With SevenNet-0 (machine-learned potential), we obtain for Al2TiLaO6 (P4/mmm, no. 123) a lowest zone-center optical phonon frequency (negative if imaginary) of -332.6 cm-1.
Calculations on TiHfPb2O6 (P4mm, no. 99) with PBE yield a lowest zone-center optical phonon frequency (negative if imaginary) of -62.97 cm-1, an average ε_∞ of 6.447, a static refractive index n(0) averaged over directions of 2.539 and a birefringence (n_e − n_o) of -0.095.
With PBEsol, we obtain for Al4AsSb3 (P-43m, no. 215) an elastic stiffness constant C44 of 39.63 GPa.
Calculations on H2TaVS6 (R3) with PBE+D3(BJ) yield a density of 4.678 g/cm3, a ⟨d_NN⟩ of 1.939 angstrom, a length of lattice vector a of 5.657 angstrom, a c-axis lattice parameter of 16.38 angstrom and a mean V-site bond distance (CN = 6) of 2.342 angstrom.
Calculations on Hf2ZrTi2N5 (I4/mmm) (+1.5% biaxial strain in the (001) plane) with PET-OMat-S (machine-learned potential) yield a strain energy E_s of 8.311 meV atom⁻¹ and a mean in-plane stress (negative in compression) of 7.731 GPa.
Calculations on orthorhombic barium fluoride with PBEsol yield a density of 5.502 g/cm3, a ⟨d_NN⟩ of 2.619 angstrom, a length of lattice vector a of 6.665 angstrom, a lattice constant b of 4.024 angstrom, a c-axis lattice parameter of 7.891 angstrom and a mean Ba-site bond distance (CN = 7) of 2.660 angstrom. Experiment gives BaF2 (Pnma) a density of 5.409 g/cm³ (orthorhombic).
Calculations on alpha-selenium monobromide ((010)-plane biaxial strain: -0.8%) with rSCAN yield a theoretical bandgap energy of 0.9 eV.
With PBE, we obtain for kesterite CZTS ((001)-plane biaxial strain: +0.8%) a theoretical smallest valence-to-conduction band gap at the same k-point of 0.169 eV.
With r2SCAN, we obtain for AlHf (P4/mmm, no. 123) a DOS within ~0.2 eV of E_F of 0.655 states/eV per atom, an average Fermi velocity of 5.640 10⁵ m/s, a VRH shear modulus G of 70.35 GPa, a Hill-averaged Young's modulus of 176.3 GPa, an elastic stiffness constant C11 of 199.6 GPa and an elastic stiffness constant C12 of 80.92 GPa.
Calculations on NaAlSi (P4/nmm) (+2.25% biaxial strain in the (001) plane, other dimensions held) with PET-OMat-S (machine-learned potential) (remark: without LO-TO splitting) yield a highest Γ-point phonon frequency of 361 cm-1.
With SevenNet-0 (machine-learned potential), we obtain for AlInO3 (R3c, no. 161) a lowest zone-center optical phonon frequency (negative if imaginary) of 138.2 cm-1.
With LDA, we obtain for PbBeF4 (Pnma, no. 62) (P = 0.5 GPa) (remark: doubtful) a reciprocal of the direction-averaged inverse hole effective mass of 2.761 m_0.
With LDA, we obtain for WTa3Si2 (C2, no. 5) (shear strain of +3.6% between the [001] and [010] directions) a DOS within ~0.4 eV of E_F of 0.633 states/eV per atom.
Calculations on CdZnS2 (Cm) (on the lattice of CdZnSe2) with PBE0@PBE yield a theoretical bandgap energy of 2.7 eV.
With PBEsol, we obtain for Ni4Co2FeMn (Pmm2, no. 25) ((001)-plane biaxial strain: +2.25%) a length of lattice vector a of 3.555 angstrom, a lattice constant b of 3.570 angstrom, a c-axis lattice parameter of 6.815 angstrom, a density of 8.898 g/cm3, a ⟨d_NN⟩ of 2.449 angstrom and a min. Ni–1NN distance of 2.431 angstrom.
Calculations on titanium nitride (TiN) ((001)-plane biaxial strain: -1.5%) with LDA yield a density of 5.777 g/cm3, a ⟨d_NN⟩ of 2.057 angstrom, a min. N–1NN distance of 2.057 angstrom, a longest N–neighbour distance in the first coordination sphere of 2.101 angstrom and an out-of-plane strain ε_⊥ for the (001) orientation of 0.605 %. In the lab, unstrained TiN (face-centred cubic, Fm-3m) shows a density of 5.43 g/cm³.
With MACE-MPA-0 (machine-learned potential), we obtain for Nb2LiRbS6 (R32, no. 155) a ΔE_f of -0.8 eV/atom.
With RPBE, we obtain for TiSi2NbC4 (P3m1) (-1.6% biaxial strain in the (0001) plane) a theoretical bandgap energy of 0.0 eV.
With MACE-MPA-0 (machine-learned potential), we obtain for Mo2Ti3N5 (I4/mmm) a VRH shear modulus G of 96.40 GPa, a Hill-averaged Young's modulus of 260.8 GPa, an elastic stiffness constant C11 of 471.8 GPa, an elastic stiffness constant C12 of 321.5 GPa, an elastic stiffness constant C13 of 170.4 GPa and an elastic stiffness constant C33 of 424.5 GPa.
Calculations on Al4P2AsSb (Cm) with PET-MAD-S 1.6 (machine-learned potential) (remark: without LO-TO splitting) yield a highest Γ-point phonon frequency of 410 cm-1.
Calculations on smithsonite (zinc carbonate) (P = 15 GPa) with PBEsol yield a reciprocal of the direction-averaged inverse hole effective mass of 1.579 m_0.
With PET-OMAD-S (machine-learned potential), we obtain for kesterite CZTSe (I-4, no. 82) (-4.5% [001] uniaxial strain, lateral dimensions fixed) a strain energy E_s of 12.10 meV atom⁻¹ and a uniaxial stress (+ tensile, − compressive) of -3.882 GPa.
Calculations on zinc chloride (ZnCl2) (R-3m, no. 166) with r2SCAN+D3(BJ)-ATM yield a lowest zone-center optical phonon frequency (negative if imaginary) of 127.7 cm-1, an average ε_∞ of 3.345, a static refractive index n(0) averaged over directions of 1.829 and a birefringence (n_e − n_o) of -0.179. When ZnCl2 (phase not stated) is measured, the refractive index is 1.681 (at 589 nm).
With rev-vdW-DF2, we obtain for SnZnSe2 (P4mm, no. 99) a DOS within ~0.4 eV of E_F of 0.288 states/eV per atom.
With HSE03, we obtain for a sheet of PbHgSe2 (+1.5% biaxial strain in its plane) (remark: doubtful) a VBM depth below vacuum of 6.4 eV.
Calculations on TiTa2NbO8 (Cmmm) with LDA (remark: doubtful: it includes the strain energy of another functional's geometry) yield a ΔE_f of -3.1 eV/atom.
With MEAM (force field), we obtain for B1 aluminum nitride (shear strain of +2.4% between the [001] and [110] directions) a strain energy E_s of 4.175 meV atom⁻¹ and a shear stress σ_s of 6.525 GPa.
With LDA, we obtain for dreyerite (bismuth vanadate) (under uniaxial strain of +1.2% in the [110] direction) a volume per atom of 14 Å^3/atom. Experiment gives unstrained BiVO4 (I41/amd) a volume of 14.63 Å³/atom (diffraction).
Calculations on rock-salt GeSe (Fm-3m) with HSE06 yield a theoretical bandgap energy of 0.0 eV. In the lab, GeSe (orthorhombic, Pnma) shows a band gap of 1.14 eV (single crystal).
With PBEsol, we obtain for Nb2ZnCdS7 (C2, no. 5) ((001)-plane biaxial strain: +1.5%) a length of lattice vector a of 7.573 angstrom, a lattice constant b of 10.92 angstrom, a c-axis lattice parameter of 6.319 angstrom, a density of 3.781 g/cm3, a ⟨d_NN⟩ of 2.292 angstrom and a min. S–1NN distance of 2.200 angstrom.
With PBE, we obtain for CrLi2O3 (Cc, no. 9) a DOS within ~0.4 eV of E_F of 0.372 states/eV per atom, a spin polarization near E_F of 99.91 % and a largest atomic spin magnetic moment of 1.681 Bohr magnetons.
Calculations on NiCo3Ge4 (R3, no. 146) (+1.6% equibiaxial strain in (0001), other strain components zero) with PBEsol yield a ⟨d_NN⟩ of 2.378 angstrom, a min. Co–1NN distance of 2.374 angstrom and a longest Co–neighbour distance in the first coordination sphere of 2.896 angstrom.